Computed values

compound & symmetry & system & method & remark & result & expt. \\
\hline
trigonal Ba4Ta2O9 & P-3c1 & - & DFT-r2SCAN & - & E_form -3.15 eV per atom & - \\
tetragonal Sr3TiVO7 & I4mm & - & r²SCAN+U & - & V/N 12.8 Å^3/atom & - \\
hexagonal Sr2Ge3O8 & P63mc & - & DFT-r2SCAN & - & E_form -2.15 eV per atom & - \\
rhombohedral Ti8O13 & R-3 & - & DFT-HSE06 & - & largest site-resolved magnetic moment 0.65 μB; volume magnetization μ0M 0.28 T & - \\
Zr2CN & R-3m & - & optB86b-vdW & - & V/N 12.5 Å^3/atom & - \\
orthorhombic Pr2Ni3Si5 & Ibam & - & DFT-r2SCAN & - & density 6.25 g/cm^3; energy relative to the most stable decomposition products -2 meV atom⁻¹; DOS at EF 0.25 per eV per atom & - \\
tetragonal MgHgTe2 & I-42d & temperature: 300 & r²SCAN+rVV10 & - & max. principal κL (300 K, BTE, r2SCAN) 0.71 W m-1 K-1; mean κ_lat at room temperature with no phonon–isotope scattering (r2SCAN phonon BTE) 0.70 W m-1 K-1; four-phonon contribution to the total scattering rate of heat-carrying phonons at room temperature (BTE, r2SCAN) 33.4 %; phonon mean free path at 50% cumulative lattice thermal conductivity at room temperature (BTE, r2SCAN) 25.5 nm; κ_lat along the a axis at room temperature from the phonon Boltzmann equation in r2SCAN 0.70 W m-1 K-1; lattice thermal conductivity along the b axis at room temperature (BTE, r2SCAN) 0.70 W m-1 K-1 & - \\
tetragonal AgCuAl2Te4 & I-4 & - & DFT-r2SCAN & - & density 5.27 g/cm^3; energy relative to the most stable decomposition products 7 meV atom⁻¹; atomization energy per atom 3.30 eV per atom & - \\
orthorhombic BaS3 (barium trisulfide) & Aea2 & - & HSE06 with spin-orbit coupling, on the junction's k-mesh & - & calculated junction material's electronic gap including spin–orbit effects 2.11 eV & - \\
chalcopyrite zinc silicon arsenide & - & - & MPB, on r²SCAN+rVV10 with the gap of HSE06 & - & smallest centre-to-centre separation of a waveguide pair at λ = 1550 nm 1080 nm & - \\
orthorhombic Ag2GeS3 & Cmc21 & - & perturbation theory (r²SCAN) & - & ε_inf specified in the AMSET settings 7.2 & - \\
cubic BaCu3Sn4O12 & Im-3 & - & DFT-HSE06 & with a line 96% as strong at 508 cm⁻¹ & HSE06 Raman shift of the most intense line 479 1/cm & - \\
hexagonal In2AlN3 & P63mc & - & r²SCAN, of the electrons alone, at long wavelengths & - & birefringence δ 0.028; refr. index 2.536 & - \\
SrCl4 & P-1 & - & Boltzmann equation in the hybrid HSE06 & - & mean phonon Γ/ω (HSE06, 300 K) 10.3 % & - \\
CaTe3O8 & C2/c & - & DFT-r2SCAN & - & mean sound velocity (Debye average) 3.07 km/s; maximum sound velocity over all directions 6.76 km/s; minimum sound velocity over all directions 2.21 km/s; polycrystalline specific acoustic impedance ρv_L 26.8 MRayl; amorphous limit of the lattice thermal conductivity at room temperature from the Cahill model 0.93 W m-1 K-1 & - \\
hexagonal Sr3SbBO3 & P63/mmc & - & r²SCAN+rVV10 & - & max. principal κL (300 K, BTE, r2SCAN) 3.34 W m-1 K-1 & - \\
orthorhombic CaC2O4 (calcium oxalate) & Pmna & - & DFT-r2SCAN & - & shear modulus G 12 GPa; elastic modulus 34 GPa & - \\
HgGeTeO6 & P312 & - & DFT-HSE06 & - & calculated minimum direct energy gap 3.28 eV; density 7.41 g/cm^3; energy relative to the most stable decomposition products -22 meV atom⁻¹ & - \\
tetragonal Zr3GeO8 & I-42m & - & r²SCAN+rVV10 & - & E_form -3.34 eV per atom & - \\
tetragonal Y2ScGe2 & P4/mbm & - & anisotropic Eliashberg theory in r²SCAN & - & Tc (anisotropic Eliashberg, r2SCAN) 4.0 K & - \\
cubic Si3As4 & P-43m & - & DFT-r2SCAN & - & compression modulus 66 GPa & - \\
tetragonal CsNaTe & P4/nmm & - & r²SCAN+rVV10 & - & κ_lat along the a axis at room temperature from the phonon Boltzmann equation in r2SCAN 1.50 W m-1 K-1; lattice thermal conductivity along the b axis at room temperature (BTE, r2SCAN) 1.50 W m-1 K-1; κL along c at room temperature (r2SCAN-BTE) 0.85 W m-1 K-1; phonon mean free path at 50% cumulative lattice thermal conductivity at room temperature (BTE, r2SCAN) 17.6 nm; mean κ_lat at room temperature with no phonon–isotope scattering (r2SCAN phonon BTE) 1.29 W m-1 K-1; four-phonon contribution to the total scattering rate of heat-carrying phonons at room temperature (BTE, r2SCAN) 16.0 % & - \\
AgZn2AlTe4 & I-42m & - & r²SCAN+rVV10 & - & κ_lat along the a axis at room temperature from the phonon Boltzmann equation in r2SCAN 4.65 W m-1 K-1; lattice thermal conductivity along the b axis at room temperature (BTE, r2SCAN) 4.65 W m-1 K-1; κL along c at room temperature (r2SCAN-BTE) 4.22 W m-1 K-1; phonon mean free path at 50% cumulative lattice thermal conductivity at room temperature (BTE, r2SCAN) 143.0 nm; mean κ_lat at room temperature with no phonon–isotope scattering (r2SCAN phonon BTE) 4.56 W m-1 K-1; four-phonon contribution to the total scattering rate of heat-carrying phonons at room temperature (BTE, r2SCAN) 21.6 % & - \\
orthorhombic SrRh2B2 & Fddd & - & DFT-r2SCAN & - & charge-current spin polarization Pj (majority spin positive) 0.00 %; ωp,min over all directions 1.69 eV; max. eigenvalue of the ωp tensor 2.70 eV; ρ × λ 41.0 10⁻¹⁶ Ω m²; ρ0λ along the optimal transport axis 31.5 10⁻¹⁶ Ω m²; worst-axis ρλ product 74.3 10⁻¹⁶ Ω m² & - \\
trigonal Ti4TaOs & P3m1 & - & DFT-r2SCAN & - & E_form -0.23 eV per atom & - \\
rhombohedral ScInTe3 & R3m & start: r²SCAN, carriers: holes & G0W0@r²SCAN, with spin-orbit coupling where it matters, averaged at 300 K, over all directions & - & average effective mass of holes in one-shot GW 0.404 m₀ & - \\
Cd2ZnSe3 & Cmc21 & temperature: 900, bands: hse06, carriers: electrons, doping: 19 & r²SCAN's bands fitted to HSE06's (with spin-orbit coupling) & - & SOC-included HSE06 gap of the input bands 1.69 eV & - \\
trigonal CaLa2In3 & P-3m1 & - & DFT-r2SCAN & - & E_form -0.63 eV per atom & - \\
RaP8 & P-1 & - & DFT-r2SCAN & - & E_form -0.38 eV per atom & - \\
diamond cubic silicon & - & - & Boltzmann equation in r²SCAN & - & coherence fraction κC/(κP + κC) at room temperature from r2SCAN BTE calculations 0.52 %; lattice thermal conductivity anisotropy ratio κ_max/κ_min at room temperature (BTE, r2SCAN) 1.00; minimum principal component of κph(300 K) from the BTE at the r²SCAN level 159.79 W m-1 K-1; average relative linewidth ⟨Γ/ω⟩ at room temperature from the r2SCAN phonon Boltzmann equation 0.28 %; lattice thermal conductivity (κxx + κyy + κzz)/3 at room temperature (r2SCAN, BTE) 159.79 W m-1 K-1; r2SCAN orientationally averaged lattice thermal conductivity κ_lat for 20 nm grains at room temperature 17.5 W m-1 K-1 & thermal conductivity = 156 W/(m K) (300 K, handbook value) \\
trigonal Pr4Ge2I3 & P-3m1 & - & isotropic Eliashberg theory in r²SCAN & - & isotropic Eliashberg Tc 0.0 K & - \\
M-type gadolinium tantalate & C2/c & - & Boltzmann equation in r²SCAN & without scattering by spins & lattice thermal conductivity anisotropy ratio κ_max/κ_min at room temperature (BTE, r2SCAN) 1.46; minimum principal component of κph(300 K) from the BTE at the r²SCAN level 4.36 W m-1 K-1; lattice thermal conductivity (κxx + κyy + κzz)/3 at room temperature (r2SCAN, BTE) 5.49 W m-1 K-1; r2SCAN orientationally averaged lattice thermal conductivity κ_lat for 20 nm grains at room temperature 2.81 W m-1 K-1 & - \\